Computed values

Crystal, Space group, System, Functional, Remark, Result, observed
Sc6Al2CN, Fm-3m, -2.4% uniaxial strain along [111], rev-vdW-DF2, -, DOS within ~0.2 eV of E_F 0.334 states/eV per atom, -
rhombohedral LaPdNiZn, R3m, -, vdW-DF, -, lowest optical phonon frequency at Γ (imaginary shown as negative) 82.47 cm-1, -
MgZnO2, C2/m, -1% uniaxial strain along [010], HSE06, -, computed VBM–CBM gap 4.03 eV, "MgZnO2 (alloy, P63mc): band gap 4.5 eV (film)"
InGa3P3Sb, P3m1, at 1 GPa, r²SCAN, -, (V − V_0)/V_0 -1.381 %, -
tetragonal tantalum phosphide (TaP), I4_1md, -2.4% uniaxial strain along [001], vdW-DF2, -, lowest optical phonon frequency at Γ (imaginary shown as negative) 127.2 cm-1, -
tetragonal CuFeSb, P4/nmm, -, r2SCAN-L, -, net magnetic moment μ 0.81 μB per atom, "saturation moment per atom 0.5667 μB (polycrystal, 2 K, SQUID magnetometry)"
monoclinic SrN3F, P2_1/m, -, vdW-DF-cx, doubtful, hole conductivity effective mass (directional harmonic mean) 4.044 m0, -
Ga3AsN2, Cmc21, -, SOGGA, -, formation energy -0.36 eV/atom, -
tetragonal W2MoPt, P4/mmm, -, PBEsol, -, room-temperature resistivity 13.4 micro-ohm cm, -
Ca2NH, P-3m1, -, PBEsol, without LO-TO splitting, highest Γ-point phonon frequency 757 cm-1, -
CAsO3, R-3m, -, r2SCAN+D3(BJ)-ATM, -, m_e* 0.31 m0, -
Sc2TiZnC, P4/mmm, -, r²SCAN, -, computed VBM–CBM gap 0.00 eV, -